{"compound": "tetragonal HZO", "space_group": "I4₁/a", "system": "neutral O vacancy, 24-atom cell", "method": "PW91", "calculated largest Eg near the Fermi energy [eV]": 2.529, "calculated occupied-unoccupied gap [eV]": 0.986}
{"compound": "columbite titanium dioxide (100) surface", "system": "9.1 Å film", "method": "PBE0", "calculated lowest direct band-gap energy E_dir [eV]": 4.796, "measured": "bulk TiO2 (anatase, I41/amd): smallest direct gap 3.98 eV (experiment quoted from earlier work)"}
{"compound": "6R-calcium disilicide", "space_group": "R3̄m", "system": "As substitutional on Si (site 1 of 2), 1 in 16", "method": "RPBE", "DOS near EF (about ±0.4 eV) [states/eV per atom]": 0.212}
{"compound": "monoclinic BiSb₃Se₂Te₄", "space_group": "Cm", "system": "neutral Te vacancy (site 4 of 4), 30-atom cell", "method": "PBE+D3(BJ)", "average outward displacement of the defect's nearest neighbors [angstrom]": -0.156, "max. displacement of host atoms [angstrom]": 0.240}
{"compound": "tetragonal Fe2B", "space_group": "I4/mcm", "method": "PBEsol", "DOS near EF (about ±0.2 eV) [states/eV per atom]": 0.826, "spin polarization near EF [%]": -11.89, "maximum atom-resolved spin moment [μB]": 1.750, "measured": "ordered moment 1.9 μB (tetragonal CuAl2-type, for Fe)"}
{"compound": "W3Mo2Ru", "space_group": "Amm2", "method": "r²SCAN", "remark": "doubtful: the cell and its end members may not have kept one structure", "alloy formation enthalpy from the Amm2 parent compounds WMo and WRu [meV per atom]": 83.87}
{"compound": "trigonal AuAg₂ (0001) surface", "space_group": "P3̄m1", "system": "7.2 Å film", "method": "PET-OMat-S (machine-learned potential)", "specific surface energy [J/m^2]": 0.8}
{"compound": "BaTaO3", "space_group": "Pm-3m", "method": "PBEsol", "calculated E_gap [eV]": 0.0}